1. trigonal Ag6 In1 Sr2 in P-3m1: PET-OMAD-S (machine-learned potential) (remark: without LO-TO splitting) highest zone-center phonon 164 cm⁻¹
2. Y4Zr3O12 in R-3, (0001) surface, 8.8 Å film: PBEsol electron affinity 2.3 eV
3. stannite-type Cu₂CdGeTe₄, In substituting for Cd, 1 out of 5: PET-OMat-S (machine-learned potential) substitution energy 0.3 eV
4. monoclinic Ge7 Sn5 in P2, neutral Ge vacancy defect (site 4 of 4), simulation box of 24 atoms: LDA density of states within about 0.4 eV of the Fermi level 0.291 states/eV per atom
5. rhombohedral Ag3 Ba4 Li1 Pd4 Zn4 in R3m: r2SCAN volume 25 Å³ per atom
6. (100) monoclinic Br1 H1 S1 Tl2 surface in P2₁/m, 6.0 Å thick: PBEsol electron affinity 2.7 eV
7. LaRh2Si2N in I4/mmm, (100) surface, 4.0 Å film: HSE12s calculated band gap 0.0 eV
8. hexagonal Ba1 Ge1 Zn1 in P6₃/mmc: PBEsol volume 27 Å³ per atom; vs experiment: volume 27.68 Å³/atom (diffraction)
9. (100) tetragonal Cd4 Te5 Zn1 surface in I-4, 5.1 Å thick: PET-OMAD-S (machine-learned potential) surface energy 0.4 J/m²
10. monoclinic C4 Hf3 Mo2 N2 Ti1 in C2: r2SCAN mean distance from Hf to its 6 nearest neighbours 2.247 Å, mean distance from Ti to its 6 nearest neighbours 2.193 Å
11. tetragonal B1 Ga2 Ru2 Y1 in P4/mmm, Co substituting for Ru, 1 out of 8: PBEsol substitution energy 0.3 eV
12. Pt, (111) film, about 9 Å thick: HISS density of states within about 0.2 eV of the Fermi level 1.067 states/eV per atom
13. orthorhombic N1 Ti4 in Cmmm, As substituting for N, 1 out of 6: SOGGA density of states within about 0.4 eV of the Fermi level 0.940 states/eV per atom
14. Co3Ni7 in C2/m, neutral Ni vacancy (site 4 of 4), 30-atom cell: r2SCAN density of states within about 0.4 eV of the Fermi level 0.977 states/eV per atom, spin polarisation near the Fermi level -70.89 %, net spin moment of the cell 31.97 μB, largest spin moment on one atom 2.103 μB
15. orthorhombic Ga2 Ir1 La1 Pt1 in Cmme, Zn substituting for Ga (5-fold site), 1 out of 12: PET-MAD-S 1.6 (machine-learned potential) substitution energy 0.9 eV
16. monoclinic Fe3 Ni2 Pt5 in P2/m: MACE-MPA-0 (machine-learned potential) volume 14 Å³ per atom
17. In6N2P3As in P3m1, Ge substituting for P (site 1 of 3), 1 in 9: PET-OMat-S (machine-learned potential) substitution energy 1.5 eV
18. rhombohedral Fe1 La2 Li1 O6 in R-3, Ti substituting for Li, 1 out of 4: CAM-B3LYP (remark: not the ground state) calculated widest gap near the Fermi level 5.242 eV, calculated gap between filled and empty levels 5.242 eV, net spin moment of the cell 15 μB, largest spin moment on one atom 3.364 μB
19. (001) tetragonal C2 O1 Ti6 surface in P4₂/mnm, 9.2 Å thick: r2SCAN density of states within about 0.2 eV of the Fermi level 0.784 states/eV per atom
20. (110) tetragonal Cd1 Pb4 S5 surface in I4, 19.4 Å thick: r2SCAN surface energy 0.3 J/m²
21. (111) cubic thallous chloroplatinate surface in Fm-3m, 22.4 Å thick: HSE06 mean distance to the nearest neighbour 2.569 Å, distance between the film's outermost nuclei 19.92 Å, shortest distance between two atoms 2.313 Å
22. tetragonal Hg4 S1 Se2 Te1 in I-42m, neutral Se vacancy defect, 32-atom supercell, referenced to the pure elements: PBEsol formation energy 1.5 eV
23. CsRbRuCl4Br2 in I-4m2: AM05 density of states within about 0.4 eV of the Fermi level 0.471 states/eV per atom, spin polarisation near the Fermi level -85.52 %, largest spin moment on one atom 1.403 μB, energy of mixing from Rb2RuCl4Br2 and Cs2RuCl4Br2 in the I4/mmm structure 1.911 meV/atom
24. NaRuBi2O6 in R3: AM05 density of states within about 0.4 eV of the Fermi level 0.504 states/eV per atom